| Compound | Symmetry | Case | Functional | Remark | Result | observed |
|---|---|---|---|---|---|---|
| Ba2AlSb | Amm2, orthorhombic | (010) face, t_film = 5.2 Å | PBE | doubtful: the gap is so narrow that the bands may be crossed or inverted | computed band gap 0.1 eV | - |
| PtPdSe4 | P21/c | (010) surface, 11.8 Å film | HSE06@PBE | - | ionization energy 5.1 eV | - |
| Rh3Se8 | R-3, rhombohedral | - | PET-OMAD-S (machine-learned potential) | - | formation energy -0.4 eV per atom | - |
| PdNiGeSi | Pmm2, orthorhombic | - | MACE-MPA-0 (machine-learned potential) | - | lowest optical phonon at the zone centre (negative if imaginary) 111.3 cm⁻¹ | - |
| HfSiO4 | P63mc, hexagonal | - | PBEsol | - | formation energy -3.0 eV per atom | HfSiO4 (I41/amd): formation enthalpy -2050 kJ/mol (powder, 298 K, drop solution calorimetry) |
| Hf2WTiC4 | C2/m | neutral W vacancy, 32-atom cell, from the pure elements | PBE | - | formation energy 5.6 eV | - |
| 6H-SiC | P63mc | N substituting for C (site 2 of 3), 1 in 24 | PBE | doubtful | net spin moment of the cell 0.254 μB; largest spin moment on one atom 0.013 μB | - |
| ilmenite-type CdSnO3 | - | (0001) face, t_film = 4.9 Å | PBE | - | ionization energy 5.9 eV | - |
| TaSiC2 | R3m, rhombohedral | Al_Si defect, 1 in every 7 substituted | MACE-MPA-0 (machine-learned potential) | - | substitution energy -0.3 eV | - |
| TiPdGe | P-62m, hexagonal | (10-10) face, t_film = 9.5 Å | SevenNet-0 (machine-learned potential) | - | surface energy 1.4 J/m² | - |
| Bi2Te2S | R-3m, rhombohedral | free-standing 2D crystal, thickness of 2 layers | PBE+D3(BJ) | - | ionization energy 5.1 eV | - |
| PtTe2 | - | P_Te defect in a sheet, 12.5% P doping | r²SCAN | - | net spin moment of the cell 1 μB; largest spin moment on one atom 0.194 μB | - |